First-principles data

Task: estimate the r²SCAN result for orthorhombic SnPb₃S₂Se₂ [Cmmm].
Answer: a-axis lattice constant 8.540 Å, unit-cell parameter b 12.10 Å, cell parameter along the c axis 4.269 Å, density ρ 7.247 g cm⁻³ and average nearest-neighbor distance 3.004 Å

Task: estimate the HSE result for monoclinic In₂O₃ (indium oxide) [C2/m].
Answer: calculated direct band gap 2.595 eV
Experiment gives In2O3 (bixbyite, Ia-3) a band gap of 2.93 eV.

Task: estimate the GGA-PBEsol result for orthorhombic Ti-Co-Ir-Al compound TiCoIrAl [Pmmm].
Answer: orientationally averaged unscreened plasma frequency 3.599 eV, direction-averaged ρλ 15.38 10⁻¹⁶ Ω m², νH 0.316, aggregate compressional wave velocity VP 5.700 km s⁻¹, shear sound speed (polycrystalline) 2.957 km s⁻¹ and Debye temperature from elastic wave velocities 417.1 K

Q: What does r²SCAN give for orthorhombic La-Pt-Sn compound La₂PtSn₃ [Imm2]?
A: The density ρ is 8.120 g cm⁻³, the average nearest-neighbor distance is 2.885 Å, the a-axis lattice constant is 4.498 Å, the unit-cell parameter b is 4.606 Å, the cell parameter along the c axis is 16.36 Å and the ⟨d⟩ from the Sn site to its 3 NNs is 2.718 Å.

Q: What does AM05 give for cubic Mn-Co-Al compound MnCo₂Al [Fm3̄m] (+2.4% biaxial strain in the (111) plane, other dimensions held)?
A: The total magnetic moment per atom is 1.01 μB per atom.
When unstrained MnCo2Al (L2_1 Heusler, Fm-3m) is measured, the saturation moment per atom is 1.01 μB.

Task: estimate the GW (G0W0@HSE06) result for rhombohedral BP [R3̄m].
Answer: calculated direct band gap 3.498 eV
Measurements on BP (F-43m) find a smallest direct gap of 4.25 eV (film, photo- and electroreflectance).

Q: What does r²SCAN give for cubic V-Mn-Ga compound VMnGa₂ [F4̄3m] (remark: doubtful: a missing or small moment may come from starting with too little spin, or none)?
A: The V/N is 12.7 Å³ per atom.

Task: estimate the LDA result for Ca3PBr3 [Pm-3m] (-1.5% uniaxial strain along [001]) (remark: without LO-TO splitting).
Answer: top zone-centre optical mode 264 cm⁻¹

Q: What does r²SCAN give for tetragonal HfNb₃N₄ (hafnium niobium nitride) [I4/mmm]?
A: The electronic DOS in a window of about ±0.2 eV centered on the Fermi energy is 0.462 states/eV per atom.

Task: estimate the GGA-PBEsol result for cubic Nb₃WO₈ (niobium tungsten oxide) [Pm3̄m].
Answer: electronic DOS in a window of about ±0.4 eV centered on the Fermi energy 1.040 states/eV per atom

Q: What does PET-OMat-S (machine-learned potential) give for orthorhombic Mg-Au-Zn compound MgAuZn [Imma] (remark: without LO-TO splitting)?
A: The top zone-centre optical mode is 261 cm⁻¹.

Task: estimate the GGA-PBEsol result for trigonal Rb₂AgRhH₆ (rubidium silver rhodium hydride) [P3̄m1] (-3% biaxial strain in the (0001) plane).
Answer: total (electronic + ionic) dielectric constant 8.3